compound & space group & theory & result & observed \\
\hline
NaAuSe$_2$ (sodium gold selenide) & No. 14 & GGA-PBE & volume 25 Å³ per atom & volume 23.74 Å³/atom (diffraction) \\
RuO(AsO4) & P4/n & r²SCAN & magnetic moment 0.0 μB per atom & - \\
Tl$_2$BrCl & No. 109 & HSE & calculated least direct gap 2.92 eV & - \\
LiC$_3$I & No. 2 & r2SCAN+rVV10 & formation energy -0.5 eV per atom & - \\